Calculated properties

Q: What does AM05 give for CuAu-ordered InGaSb2 (+2% [110] uniaxial strain) (remark: without LO-TO splitting)?
A: The highest phonon wavenumber at q = 0 (without LO–TO splitting) is 199 cm^-1.

Task: estimate the rSCAN result for BaPO3 [P21/c] (uniaxial [100] strain of +3%, laterally clamped).
Answer: electron band mass 1.44 m₀

Q: What does DFT-PBEsol give for fluorite-type SrF2 ((110) in-plane biaxial strain of -1.2%)?
A: The volumetric mass density is 4.409 g/cm³, the average nearest-neighbour interatomic distance is 2.475 angstrom, the smallest first-neighbour distance of fluorine is 2.475 angstrom, the first-shell F bond distance (max.) is 2.498 angstrom and the ε⊥ (normal to the (110) plane) is 1.041 %.
In the lab, unstrained SrF2 (Fm-3m) shows a density of 4.24 g/cm³ (293 K).

Q: What does PET-OMat-S (machine-learned potential) give for Ta2TiN3 [P-6]?
A: The V/N is 11.2 A^3/atom.

Q: What does PBE+D4 give for NaAgH2O2 [Pm] (remark: doubtful: it includes the strain energy of another functional's geometry)?
A: The formation energy per atom is -0.86 eV atom⁻¹.

Task: estimate the DFT-PBE result for Y2Mn2N3Cl3 [P-6m2] (remark: doubtful).
Answer: spin polarization P close to the Fermi level 33.01 %

Q: What does revPBE+D3(BJ) give for ZnTe [F-43m] ((001) in-plane biaxial strain of +2.4%)?
A: The theoretical E_gap is 1.29 eV.
In the lab, unstrained ZnTe (F-43m) shows a band gap of 2.26 eV (298 K).

Task: estimate the PET-OMat-S (machine-learned potential) result for Ni2GeO4 [Fd-3m] ((001) in-plane biaxial strain of -0.8%).
Answer: elastic strain energy 1.157 meV/atom and mean in-plane stress (negative in compression) -2.199 GPa

Q: What does DFT-r2SCAN give for HfZr3Se8 [R-3m] (+5.4% shear strain between [0001] and [1-100])?
A: The density of electronic states g(E) within roughly 0.4 eV on either side of the Fermi level is 0.315 states/eV per atom, the elastic strain energy is 6.741 meV/atom and the τ is 1.786 GPa.

Task: estimate the DFT-PBEsol result for K2NiF4-type Ba2ZrS4.
Answer: a-axis length 4.934 angstrom, unit-cell edge length c 15.66 angstrom, volumetric mass density 4.305 g/cm³, average nearest-neighbour interatomic distance 2.662 angstrom, smallest first-neighbour distance of zirconium 2.467 angstrom and first-shell Zr bond distance (max.) 2.561 angstrom
As measured, Ba2ZrS4 (I4/mmm) has a = 4.854, c = 15.911 Å (single crystal, 100 K, single-crystal X-ray diffraction).

Q: What does DFT-r2SCAN give for Hf3Si3N8 [C2]?
A: The theoretical E_gap is 2.23 eV.

Q: What does DFT-PBEsol give for InAl3O6 [R32] ((0001) in-plane biaxial strain of -1%)?
A: The ε⊥ (normal to the (0001) plane) is 0.631 %.

Task: estimate the non-SCC DFTB (tight binding) result for SiO2 [P6322] ((0001) in-plane biaxial strain of -1.2%).
Answer: V/N 14.4 A^3/atom
When unstrained SiO2 (P3121) is measured, the volume is 12.58 Å³/atom (diffraction).

Task: estimate the RPBE result for In2Al2P3As [R3m].
Answer: directionally averaged hole effective mass (harmonic mean) 0.233 m₀

Q: What does DFT-r2SCAN give for HfTiB4 [P6/mmm] (+1.2% uniaxial strain along [0001])?
A: The a-axis length is 3.077 angstrom, the unit-cell edge length c is 6.789 angstrom, the volumetric mass density is 8.041 g/cm³, the average nearest-neighbour interatomic distance is 2.004 angstrom, the smallest first-neighbour distance of boron is 1.777 angstrom and the first-shell B bond distance (max.) is 1.777 angstrom.

Q: What does DFT-PBE give for YScFe2O6 [P-3m1] (remark: doubtful)?
A: The density of electronic states g(E) within roughly 0.2 eV on either side of the Fermi level is 0.578 states/eV per atom and the largest on-site spin moment is 3.568 μB.